DFT results

PdRhS2I2 (C2/m, No. 12) by r2SCAN+rVV10 → density 5.93 g/cm³, energy above competing phases 48 meV/atom, cohesive energy 3.60 eV/atom
lithium manganese(III) oxide (I-42d, No. 122) by r2SCAN+U → formation energy -1.95 eV/atom [measured: LiMnO2 (Pmmn): formation enthalpy -839.4 kJ/mol (powder, 300 K)]
lithium manganese oxide (Imma, No. 74) by r2SCAN+U → swelling with the Li, against the emptied crystal 7.3 %, mean voltage for removing all the Li 3.89 V, mean binding energy of the Li 3.89 eV per atom, energy above rivals with all the Li removed 67 meV per atom, energy above rivals once emptied of Li 67 meV per atom
FeAl4(PO4)5 (P-1, No. 2) by r2SCAN+rVV10 → formation energy -2.70 eV/atom